Calculated properties

crystal & space group & case & method & calculated band gap [eV] & measured \\
\hline
Li$_{4}$AgCuSb$_{2}$ & R3m & - & vdW-DF-C09 & 0.42 & - \\
chalcopyrite silver aluminum telluride & - & - & SCAN & 1.61 & band gap = 2.35 eV \\
InGaSb2 & Pmn21 & (100) surface, 4.5 Å film & r²SCAN & 1.26 & bulk Ga0.5In0.5Sb (alloy, F-43m): band gap = 0.43 eV \\
Sb6STe8 & C2/m & sheet, 1 layer & LDA & 0.68 & - \\